Computed values

Sc2PN (No. 166)
functional: N12
density of states within about 0.2 eV of the Fermi level: 0.184 states/eV per atom
mean Fermi velocity: 6.180 10⁵ m/s
Drude plasma energy (mean over directions): 3.671 eV
Drude plasma energy (in the basal plane): 4.041 eV
Drude plasma energy (along c): 2.788 eV
resistivity times mean free path, ρλ (mean over directions): 23.85 10⁻¹⁶ Ω m²

MgInAl (Imma)
functional: PBEsol
remark: doubtful
density of states within about 0.2 eV of the Fermi level: 0.404 states/eV per atom

Ba2TiNbO6 (No. 225), under 4 GPa pressure
functional: HSE06
density of states within about 0.2 eV of the Fermi level: 0.184 states/eV per atom

CdHgZnS3 (Imm2)
functional: PBEsol
formation energy: -0.54 eV/atom

ZrAuGe2 (No. 123)
functional: PBEsol
lowest optical phonon at the zone centre (negative if imaginary): 76.95 cm⁻¹

HfZrTiS6 (No. 149)
functional: HSE06+D3(BJ)
electron effective mass: 0.59 m_e

Y2SeH4 (No. 166), constrained to the Y2SH4 lattice
functional: HSE06
calculated band gap: 1.97 eV

Mg2Zn2S3Te (P3m1)
functional: LDA
formation energy: -0.95 eV/atom

Sr2MgAu (No. 160)
functional: PET-OMat-S (machine-learned potential)
bulk modulus: 18 GPa

MgHgTe2 (No. 115)
functional: PET-OMAD-S (machine-learned potential)
transverse speed of sound in a polycrystal: 1.206 km/s
elastic Debye temperature: 125.4 K

Ba2TaNbO6 (No. 225)
functional: PBEsol
calculated band gap: 0.00 eV

Au2ZnSiSe2S2 (No. 5)
functional: PBEsol
remark: without LO-TO splitting
highest zone-center phonon: 464 cm-1

titanium monoaluminide (TiAl) (No. 123), constrained to the MnAl lattice
functional: LDA
density of states within about 0.2 eV of the Fermi level: 0.840 states/eV per atom
mean Fermi velocity: 3.330 10⁵ m/s

PtAg3 (C2/m)
functional: LDA
calculated band gap: 0.00 eV

NbTaRu4 (No. 38)
functional: PBEsol
volume: 15.1 Å³/atom

Ba3Lu4O9 (No. 155), biaxial ε∥ = +1%, (0001) plane
functional: PBEsol
volume: 16.1 Å³/atom
measured: unstrained Ba3Lu4O9 (R3): volume 16.24 Å³/atom (diffraction)